{"compound": "cubic Ti5W3", "space_group": "Im-3m, No. 229", "method": "EAM (force field)", "volume [Å3/atom]": 16.8}
{"compound": "trigonal Se", "space_group": "P3_121, No. 152", "system": "-1% biaxial strain in the (0001) plane", "experiment": "unstrained Se (P3121): volume 27.26 Å³/atom (diffraction)", "method": "PBE+D3(BJ)", "volume [Å3/atom]": 24.0}
{"compound": "wurtzite InP", "experiment": "InP (F-43m): volume 25.03 Å³/atom (diffraction)", "method": "SevenNet-l3i5 (machine-learned potential)", "volume [Å3/atom]": 26.5}
{"compound": "tetragonal MgTiO3", "space_group": "I4/mcm, No. 140", "experiment": "MgTiO3 (R-3): volume 10.25 Å³/atom (diffraction)", "method": "LDA", "volume [Å3/atom]": 10.1}